First-principles data

hybrid DFT (HSE06) predicts that Cs2VO4H (#36) has a calculated least direct gap of 5.23 eV and a calculated band gap with spin-orbit coupling of 5.22 eV.
hybrid DFT (HSE06) predicts that NaGdFeH6 (#216) has a calculated least direct gap of 3.88 eV.
r2SCAN+rVV10 predicts that PtVS4 (P1) has a calculated least direct gap of 0.39 eV and a calculated band gap with spin-orbit coupling of 0.35 eV.
DFT (r2SCAN) gives MgCdGe2P4 (#82) a calculated least direct gap of 1.79 eV.
hybrid DFT (HSE06) gives K3Tb3PaS8 (#166) (remark: 4f levels left out) a calculated least direct gap of 1.77 eV.
hybrid DFT (HSE06) predicts that yttrium orthovanadate (YVO4) (#125) has a calculated least direct gap of 3.76 eV and a calculated band gap with spin-orbit coupling of 3.75 eV. As measured, YVO4 (I41/amd) has a band gap of 3.5 eV (host of activated phosphor). As measured, YVO4 (zircon, I41/amd) has a band gap of 3.8 eV (single crystal, optical absorption and reflectance).
GW (G0W0@r2SCAN) gives HgCdTe2 (Cm) a calculated least direct gap of 0.68 eV, a quasiparticle weight at valence top of 0.72, a quasiparticle weight at conduction bottom of 0.75, a calculated band gap with spin-orbit coupling of 0.43 eV and a calculated least direct gap with spin-orbit coupling of 0.43 eV.
hybrid DFT (HSE06) gives Co5(TeO3)4Cl2 (#15) a calculated least direct gap of 4.08 eV and a calculated band gap with spin-orbit coupling of 4.06 eV.
hybrid DFT (HSE06) gives Sr2ZnBiP (#11) a calculated least direct gap of 0.84 eV, a calculated band gap with spin-orbit coupling of 0.65 eV and a calculated least direct gap with spin-orbit coupling of 0.67 eV.
hybrid DFT (HSE06) gives NaYSnCl6 (#163) a calculated least direct gap of 4.40 eV, a calculated band gap with spin-orbit coupling of 4.06 eV and a calculated least direct gap with spin-orbit coupling of 4.17 eV.
hybrid DFT (HSE06) predicts that Ca3Ge2As4 (P21/c) has a calculated least direct gap of 1.29 eV and a calculated band gap with spin-orbit coupling of 1.20 eV.
r2SCAN+rVV10 gives C10H18N4O2 (#18) a calculated least direct gap of 4.64 eV.